Calculated properties

formula & space group & theory & remark & result & measured \\
\hline
cubic Mn$_{2}$O$_{3}$ & - & OFR2 & - & largest on-site spin moment 3.783 Bohr magnetons & Mn2O3 (Pbca): ordered moment = 4.2 μB (for Mn, 2 K, neutron powder diffraction) \\
Ba2ZnO3 & P-3m1 & rigid-ion Morse (force field) & doubtful: it relaxed to a cell whose proportions differ from the given one's by over 8% & volume 16.2 Å³/atom & Ba2ZnO3 (C2/c): volume = 17.36 Å³/atom (diffraction) \\